Calculations on Ti2Si3C3Sn2 (R3m) with MACE-MPA-0 (machine-learned potential) yield an average volume per atom of 15.6 A^3/atom.
With MACE-MPA-0 (machine-learned potential), we obtain for Ga2NP (P3m1) a softest optical mode frequency at q = 0 (negative if unstable) of 89.61 cm⁻¹.
Calculations on Cu4AgCl5 (Immm) with PET-OMat-S (machine-learned potential) yield a softest optical mode frequency at q = 0 (negative if unstable) of -134.1 cm⁻¹.
With LDA, we obtain for FeB (Pnma) (+2% biaxial strain in the (010) plane) a total magnetic moment per atom of 0.55 Bohr magnetons per atom. As measured, unstrained FeB (Pnma) has a saturation moment per atom of 0.549 μB (powder, magnetometry).